Calculated properties

PdLa4LiO8 (space group #65); r²SCAN; cell volume per atom: 14.6 Å^3/atom
Pt6Pd5Hf (space group #10); r²SCAN; cell volume per atom: 15.4 Å^3/atom
Mg2AuIn8 (space group P4/mmm); r²SCAN; cell volume per atom: 24.2 Å^3/atom
Mg4RhIn3 (space group P4/mmm); r²SCAN; cell volume per atom: 20.5 Å^3/atom
Y5O4(SeO3)2Br3 (space group C2/m); r²SCAN; cell volume per atom: 16.8 Å^3/atom
AgMg2Y (space group #63); r²SCAN; cell volume per atom: 23.3 Å^3/atom
V2Ti4C3S3 (space group #15); r²SCAN; cell volume per atom: 12.1 Å^3/atom
AgIrCa2N (space group #123); r²SCAN; cell volume per atom: 19.2 Å^3/atom
ZnMg5Cl12 (space group #12); r²SCAN+rVV10; cell volume per atom: 21.9 Å^3/atom
Pt2MoTi (space group #123); r²SCAN; cell volume per atom: 15.1 Å^3/atom
Ga3Zn2Sc2 (space group #63); r²SCAN; cell volume per atom: 17.5 Å^3/atom
SnTa4C2P (space group #187); r²SCAN; cell volume per atom: 14.6 Å^3/atom
PuCrRbO6 (space group #4); r²SCAN+U; cell volume per atom: 18.7 Å^3/atom
Rh4MgLa (space group #216); r²SCAN; cell volume per atom: 17.6 Å^3/atom
CuBe (space group Pm-3m); r²SCAN; cell volume per atom: 9.6 Å^3/atom [measured: volume = 9.82 Å³/atom (diffraction)]
InAuPd2Sc4 (space group #166); r²SCAN; cell volume per atom: 19.4 Å^3/atom
TlKRb2Br6 (space group #14); r²SCAN+rVV10; cell volume per atom: 36.0 Å^3/atom
CrMg2F6 (space group #136); r²SCAN+U; cell volume per atom: 11.4 Å^3/atom
HfRbF5 (space group #64); r²SCAN; cell volume per atom: 14.9 Å^3/atom [measured: HfRbF5 (P21/c): volume = 14.90 Å³/atom (diffraction)]
GaAg5Pd2 (space group #55); r²SCAN; cell volume per atom: 16.3 Å^3/atom
Ca4InN (space group Cmcm); r²SCAN+rVV10; cell volume per atom: 26.3 Å^3/atom
MnRb3Cl7 (space group #127); r²SCAN+U+rVV10; cell volume per atom: 28.2 Å^3/atom
BaSr2MnCl8 (space group P2/m); r²SCAN+U+rVV10; cell volume per atom: 30.1 Å^3/atom
C13H11NSSe (space group #2); r²SCAN+rVV10; cell volume per atom: 10.5 Å^3/atom